DFT results

When C₆H₄BrNO (P2₁) (at 1 gigapascals) is calculated with rVV10, the min. optical phonon freq. at Γ (imag. as negative) is 45.85 cm^-1.
When Pd1 Sn3 (Cmce) (-0.5% biaxial strain parallel to (001)) is calculated with DFT-r2SCAN, the atomic volume is 22.9 Å³ per atom. In the lab, unstrained Pd1 Sn3 (Cmce) shows a volume of 22.45 Å³/atom (diffraction).
We ran mBJ on Mg1 Se2 Te2 Zn3 (Cmm2) and found that its E_onset (α = 10 μm⁻¹) is 3.538 eV, its R(589 nm) is 19.36 %, its 589 nm refractive index is 2.572, its 193 nm refractive index is 2.118 and its k at 193 nm is 2.124.
When Mn1 Se4 Te1 Zn4 (I4̄) (using the Cd₄MnSe₄Te cell parameters) is calculated with DFT-HSE06, the average nearest-neighbor distance ⟨d_NN⟩ is 2.636 Å and the average nearest-neighbor distance at the 4-coordinate Zn site is 2.666 Å.
When Ca5Pt2Sn (I4/mcm) is calculated with SevenNet-l3i5 (machine-learned potential), the ΔE_f is -0.84 eV per atom.
When Ba1 S3 Sr2 (Immm) is calculated with DFT-r2SCAN, the atomic volume is 29.5 Å³ per atom.
When Cr1 Ir7 (Fm3̄m) ((111) in-plane biaxial strain of +3%, no out-of-plane cell relaxation) is calculated with DFT-PBEsol, the net magnetic moment μ is 0.21 Bohr magnetons per atom.
We ran MS0 on C6 N6 O3 (P2₁) (at 2 gigapascals) and found that its CBM effective mass is 2.21 m_e.